First-principles data

Q: What does PBEsol give for Mg4S3Te (P3m1) (remark: doubtful)?
A: The εs is 7.4.

Task: estimate the PBE result for GeHf5N8 (#82).
Answer: εs 14.4

Q: What does PW91 give for Na2Te (#225)?
A: The εs is 7.8.

Task: estimate the r²SCAN result for Sc2InN3 (#164) (+2% [0001] uniaxial strain, lateral dimensions fixed).
Answer: εs 46.4

Q: What does PBE give for rutile GeO2 ((100)-plane biaxial strain: +2%) (remark: doubtful)?
A: The εs is 16.2.
As measured, unstrained GeO2 (P42/mnm) has a static permittivity of 14.5 (single crystal, in the basal plane, infrared reflectance).

Task: estimate the PBEsol result for TiO2 (#62).
Answer: εs 13.3
Measurements on TiO2 (rutile, P42/mnm) find a static permittivity of 100 (static).

Q: What does PBEsol give for 4H-ZnS (+3% shear deformation between [11-20] and [1-100])?
A: The εs is 8.9.
Experimentally, unstrained ZnS (sphalerite, F-43m) has a static permittivity of 8.3 (mineral).

Task: estimate the LDA result for ZrGeO4 (#119) ((110)-plane biaxial strain: +3%).
Answer: εs 12.3